{"formula": "BaSbO3", "sg": "C2/m", "case": "same cell size and shape as BaBiO3", "xc": "SCAN+rVV10", "calculated energy band gap [eV]": 1.00, "observed": "unstrained BaSbO3 (breathing-distorted cubic perovskite, Fm-3m): smallest direct gap 2.54 eV (powder, 300 K, diffuse reflectance spectroscopy)"}
{"formula": "ScNbInC", "sg": "P-3m1", "xc": "MACE-MPA-0 (machine-learned potential)", "stiffness matrix element C44 [GPa]": 57.70, "isotropic Poisson ratio (VRH)": 0.263, "longitudinal sound speed in the polycrystalline material [km/s]": 5.566, "transverse wave speed cT in a polycrystalline solid [km/s]": 3.156, "θD^el [K]": 403.6}
{"formula": "Cu4Al3Sn3", "sg": "P3m1", "xc": "DFT-r2SCAN", "cell volume per atom [Å3/atom]": 17.8}
{"formula": "CsCl-type SrTe", "sg": "Pm-3m", "case": "pressurized to 2 GPa", "xc": "DFT (LDA)", "remark": "doubtful: the gap is so narrow that the bands may be inverted", "hole effective mass (harmonic mean over directions) [m_0]": 0.245}
{"formula": "Sr2AlNbO6", "sg": "Fm-3m", "case": "ε = +3.6% along [111], all other strain components zero", "xc": "HLE17", "calculated energy band gap [eV]": 3.13}
{"formula": "WMoS3Se", "case": "two-dimensional crystal, uniaxial strain of +1% in the sheet plane, transverse to the shortest primitive vector", "xc": "DFT-HSE06", "remark": "doubtful", "electron affinity (EA) [eV]": 4.19}
{"formula": "TiN2", "sg": "Pnnm", "case": "on the lattice of RuN2", "xc": "DFT (LDA)", "electronic density of states near the Fermi level (within about 0.2 eV) [states/eV per atom]": 0.163}
{"formula": "Na2US3", "sg": "C2/m", "xc": "PBEsol+U", "net magnetization [μB per atom]": 0.33}
{"formula": "PdFe2Te4", "sg": "C2/m", "case": "spins up-up-down-down", "xc": "DFT-PBEsol", "average nearest-neighbor distance [angstrom]": 2.576}
{"formula": "LaTaO4", "sg": "Pbca", "xc": "r2SCAN+SOC", "me* [m_0]": 0.59}
{"formula": "Cd3S2Se", "sg": "R3m", "xc": "Stillinger-Weber (force field)", "bulk modulus B [GPa]": 58}
{"formula": "Cu2Se3", "sg": "Immm", "xc": "MACE-MPA-0 (machine-learned potential)", "bulk modulus B [GPa]": 60}
{"formula": "Sr3Pb3N2Bi2", "sg": "P-3m1", "case": "pressurized to 1 GPa", "xc": "DFT-PBEsol", "cell volume per atom [Å3/atom]": 26.3}
{"formula": "Be2F3I", "sg": "Cm", "case": "+0.5% uniaxial strain along [010]", "xc": "r2SCAN+D3(BJ)", "calculated energy band gap [eV]": 5.53}
{"formula": "TlPbGeO3F", "sg": "P-6m2", "case": "at 5 GPa", "xc": "DFT (LDA)", "cell volume per atom [Å3/atom]": 17.2}
{"formula": "Na2BeGeAs2", "sg": "P3m1", "xc": "DFT-PBEsol", "imaginary refractive index (193 nm)": 2.289}
{"formula": "ordered Cd0.25Mg0.75O", "sg": "Pmm2", "xc": "DFT-r2SCAN", "formation enthalpy [eV per atom]": -2.45}
{"formula": "Na2BeSnP2", "sg": "P3m1", "case": "on the lattice of Na2BeGeP2", "xc": "N12", "bulk modulus B [GPa]": 59}
{"formula": "Ti2PtAl3", "sg": "R-3m", "xc": "MACE-MPA-0 (machine-learned potential)", "Voigt–Reuss–Hill shear modulus [GPa]": 84.86, "modulus of elasticity (Hill average) [GPa]": 215.0, "stiffness matrix element C11 [GPa]": 249.8, "stiffness matrix element C12 [GPa]": 90.81, "stiffness matrix element C13 [GPa]": 104.1, "stiffness matrix element C33 [GPa]": 292.1}
{"formula": "TaMoFe4", "sg": "P-3m1", "case": "biaxially strained by +2.4% in the (0001) plane", "xc": "EAM (force field)", "E_strained − E_unstrained [meV atom⁻¹]": 16.17, "mean in-plane stress σ∥ (positive = tensile) [GPa]": 8.042}
{"formula": "Mg2C3", "sg": "Pnnm", "case": "biaxially strained by -1% in the (001) plane", "xc": "DFT-HSE06", "calculated energy band gap [eV]": 2.57}
{"formula": "CrPt2", "sg": "Cm", "case": "same cell size and shape as CrIr2", "xc": "DFT-r2SCAN", "remark": "doubtful: the cells may be in different spin or electronic states, so their differences needn't come from the stated change", "net magnetization [μB per atom]": 0.04}
{"formula": "Hf5PbSe8", "sg": "C2/m", "xc": "r2SCAN+rVV10", "⟨dNN⟩ (Hf site, 6-fold coordination) [angstrom]": 2.736}
{"formula": "Ta2Nb2VN5", "sg": "P-6m2", "case": "biaxially strained by +3% in the (0001) plane", "xc": "DFT-r2SCAN", "lattice constant a [angstrom]": 3.003, "cell length c [angstrom]": 14.04, "mass density [g cm⁻³]": 10.13, "average nearest-neighbor distance [angstrom]": 2.223, "minimum first-shell coordination distance d_min of V [angstrom]": 2.177, "maximum first-shell V–neighbour separation r_max [angstrom]": 2.177}